First-principles data

With DFT-r2SCAN, we obtain for orthorhombic ZnSeO3 (Pbca, no. 61) a volume of 14 Å³ per atom. Measurements on it find a volume of 13.40 Å³/atom (diffraction).